Simulation summary

At the GGA-PBEsol level, trirutile MgO6Ta2 (at 12 GPa) shows a change in volume of -5.439 %. According to GGA-PBEsol, CsCl-type HfRu has a density of states within about 0.2 eV of the Fermi level of 0.228 states/eV per atom and a mean Fermi velocity of 7.339 10⁵ m/s. At the MACE-MPA-0 (machine-learned potential) level, Ga3InO6 [Cm] shows a volume of 12 Å³/atom. According to MACE-MPA-0 (machine-learned potential), GeO4Si [Cc] (biaxial ε∥ = +0.8%, (001) plane) has an energy relative to the unstrained cell of 0.463 meV/atom and a mean in-plane stress, positive in tension of 0.560 GPa. According to GGA-PBEsol, HLi4N [I4_1/a] (biaxial ε∥ = -1%, (100) plane) has a volume of 9 Å³/atom. Experimentally, unstrained HLi4N (I41/a) has a volume of 9.79 Å³/atom (293 K, diffraction). At the LAK level, Hf4Si3Ge [Cmmm] (remark: doubtful: it includes the strain energy of another functional's geometry) shows a formation energy of -0.3 eV/atom. According to DFT-LDA, N2OTi2 [Cmc2_1] has a volume of 16 Å³/atom. According to vdW-DF, Pb4Sn3Se7 [R-3m] has a volume of 31 Å³/atom. At the GGA-PBEsol level, a free-standing 2D crystal of BrClP2Zr2 (both in-plane lattice constants changed by +2%) (remark: doubtful) shows an electron affinity of 4.0 eV. At the r2SCAN meta-GGA level, Hf2SiN4 [Fd-3m] shows a bulk modulus of 257 GPa. At the WC level, AlGa2O6Sc [R-3] (remark: doubtful) shows a hole mass (harmonic mean over directions) of 2.422 m_e. At the PW91+U level, Mg3NCl3 [Pm-3m] shows a volume of 17 Å³/atom.